DFT results

Task: estimate the r2SCAN result for Sr2AlIrO6 (111) [#225].
Answer: E_vac − EF 3.30 eV

Task: estimate the r2SCAN result for half-Heusler MnNiSb [F-43m].
Answer: computed band gap 0.00 eV
As measured, MnNiSb (F-43m) has a band gap of 0 eV (C1_b half-Heusler, metallic, no gap).

Q: What does PBEsol give for Hf5Ir3B [#193]?
A: The ΔHf is -0.71 eV atom⁻¹.

Task: estimate the r2SCAN+rVV10 result for NaLi3CuAgSb2 [#25].
Answer: ρ_calc 5.41 g/cm^3, ΔE vs. competing phases 50 meV atom⁻¹ and cohesive energy per atom 2.79 eV atom⁻¹

Q: What does r2SCAN give for SnO2 (tin dioxide) [#12]?
A: The bulk elastic modulus is 180 GPa.
Experiment gives SnO2 (P42/mnm) a bulk modulus of 205 GPa.

Task: estimate the r2SCANh result for VWO4 [#13].
Answer: computed smallest valence-to-conduction band separation at the same k-point 1.31 eV, ρ_calc 7.49 g/cm^3 and ΔE vs. competing phases 33 meV atom⁻¹

Q: What does r2SCAN+rVV10 give for Al3SbTe3 (120) [#25] (another cut of the same face)?
A: The surface energy γ is 0.56 J/m².

Q: What does Boltzmann equation in r2SCAN+rVV10 give for Mg3BeTe4 [P-43m] (temperature: 300)?
A: The orientation-averaged phonon thermal conductivity at room temperature from r²SCAN Boltzmann transport calculations is 13.45 W/(m·K), the lattice thermal conductivity along the least conductive direction at room temperature (dispersion-corrected r2SCAN) is 13.4 W/(m·K), the κph anisotropy ratio (max/min, 300 K, r2SCAN-BTE) is 1.00, the average frequency-normalised phonon linewidth at room temperature (Boltzmann transport, r2SCAN) is 0.75 % and the relative coherence contribution to the lattice thermal conductivity at room temperature (BTE, r2SCAN) is 0.77 %.

Task: estimate the HSE06 result for α-lithium aluminum oxide.
Answer: computed smallest valence-to-conduction band separation at the same k-point 8.56 eV

Task: estimate the Boltzmann equation in the hybrid HSE06 result for FePt2SbO8 [#44] (remark: without scattering by spins).
Answer: lattice thermal conductivity anisotropy ratio κ_max/κ_min at room temperature (BTE, HSE06) 1.58, lowest principal lattice thermal conductivity (LTC) at room temperature from an HSE06 phonon BTE calculation 27.87 W/(m·K) and Tr(κph)/3 at room temperature at the HSE06 level 35.1 W/(m·K)

Q: What does r2SCAN+rVV10 give for Ta3SeS8 (203) [#11]?
A: The surface energy γ is 0.24 J/m².

Task: estimate the r2SCAN+rVV10 result for PbHfS3 (010) [#63].
Answer: surface energy γ 0.45 J/m²

Task: estimate the r2SCAN result for Mg6Cd2SeS7 (11-20) [#156].
Answer: surface energy γ 0.54 J/m²

Task: estimate the r2SCAN's bands fitted to HSE06's (with spin-orbit coupling) result for Cs4HgGa12Sb6P4 [I-42m].
Answer: SOC-included HSE06 gap of the input bands 1.22 eV

Task: estimate the r2SCAN result for Ta2Ir2InSb [#122].
Answer: total magnetic moment per atom 0.00 μB/atom

Q: What does r2SCAN give for WOsB4 [P-6m2]?
A: The shear modulus of elasticity is 247 GPa and the E is 595 GPa.

Task: estimate the r2SCAN result for TlBO2 (thallium metaborate) [#167].
Answer: bulk elastic modulus 31 GPa

Task: estimate the PBEsol+DMFT at 600 K with no U on the anions, paramagnetic, at long wavelengths result for PrFeO4 [#36] (double counting: following, bands: pbesol, kelvin: 600, wavelength: 633).
Answer: DMFT refractive index n in the long-wavelength limit 3.70

Task: estimate the HSE06 result for monoclinic yttrium oxytungstate.
Answer: volume per atom 12.4 Å^3/atom
Experimentally, Y2WO6 (P212121) has a volume of 13.01 Å³/atom (diffraction).

Task: estimate the G0W0 from r2SCAN result for AgCd3 [#187].
Answer: G0W0 electron lifetime at 2 eV 18.4 fs, single-shot GW inelastic MFP of excited electrons at 2 eV 23.7 nm, single-shot GW inelastic MFP of excited electrons at 5 eV 4.8 nm, G0W0 hole lifetime at 2 eV 11.8 fs and hole λ_inel (2 eV, G₀W₀) 14.9 nm

Q: What does DD-r2SCANH with spin-orbit coupling give for SnBrF [#33]?
A: The difference between the lowest direct and fundamental band gaps (E_dir − Eg) in DD-r2SCANH is 0.07 eV.

Q: What does r2SCAN give for Li3CaSbO5 (21-1) [#2]?
A: The surface energy γ is 0.82 J/m².

Q: What does r2SCAN give for PbBrF (lead fluorobromide) [#62]?
A: The volume per atom is 23.7 Å^3/atom.
As measured, PbBrF (P4/nmm) has a volume of 22.10 Å³/atom (diffraction).

Q: What does Boltzmann equation in r2SCAN give for Al2SnO5 [P2/m] (temperature: 300, grain: 20)?
A: The orientation-averaged phonon thermal conductivity at room temperature from r²SCAN Boltzmann transport calculations is 25.44 W/(m·K), the smallest principal value of the lattice thermal conductivity tensor at room temperature from the Boltzmann transport equation with r²SCAN is 14.82 W/(m·K), the κph anisotropy ratio (max/min, 300 K, r2SCAN-BTE) is 2.72, the average frequency-normalised phonon linewidth at room temperature (Boltzmann transport, r2SCAN) is 0.86 %, the relative coherence contribution to the lattice thermal conductivity at room temperature (BTE, r2SCAN) is 0.71 % and the direction-averaged κL (r2SCAN, 300 K, 20 nm grains) is 8.6 W/(m·K).

Q: What does r2SCAN give for Bi4Sc2In6Ga4O21 [#8]?
A: The volume per atom is 14.0 Å^3/atom.

Q: What does Boltzmann equation in r2SCAN give for Ti2Ta2O9 [#12] (temperature: 300)?
A: The orientation-averaged phonon thermal conductivity at room temperature from r²SCAN Boltzmann transport calculations is 6.66 W/(m·K), the lowest directional κL at room temperature (r2SCAN) is 3.71 W/(m·K), the lattice thermal conductivity anisotropy κ_max/κ_min at room temperature (r2SCAN) is 2.9, the mean fractional phonon linewidth ⟨Γ/ω⟩ at room temperature from r²SCAN is 3.0 % and the relative coherence contribution to the lattice thermal conductivity at room temperature (BTE, r2SCAN) is 7.67 %.

Q: What does HSE06 give for InGe3Te [R-3m] (carriers: both)?
A: The me* (HSE06, lightest direction) is 0.07 m_e, the maximum eigenvalue of the electron effective mass tensor at the HSE06 level is 1.04 m_e, the assured m*_DOS,e (HSE06) is 0.13 m_e, the electron complexity factor (HSE06) is 1.5, the assured n-type complexity factor calculated with the HSE06 hybrid functional is 1.5 and the minimum same-k energy spacing from the lowest conduction band to the next near the conduction band minimum in HSE06 is 0.33 eV.

Task: estimate the r2SCAN+rVV10 result for K2Na2Sn2Sb2IBr (0001) [#160].
Answer: surface energy γ 0.42 J/m²

Q: What does r2SCAN give for Fe2Ga3N5 [#44]?
A: The ΔHf is -0.40 eV atom⁻¹.

Q: What does r2SCAN+rVV10 give for the (10-12) surface of Cs2Au3Br [P-3m1]?
A: The surface energy γ is 0.42 J/m².

Task: estimate the r2SCAN, for the best-conducting or the mean polarisation result for Ba3Sn2SbO9 [#164].
Answer: photon energy at which the interband ε2 reaches 1 for the best-conducting or the mean polarization 5.14 eV and lowest plasmon energy (best-conducting or mean polarization) 1.53 eV

Q: What does LDA give for TiAgAu3 [#8]?
A: The total magnetic moment per atom is 0.00 μB/atom.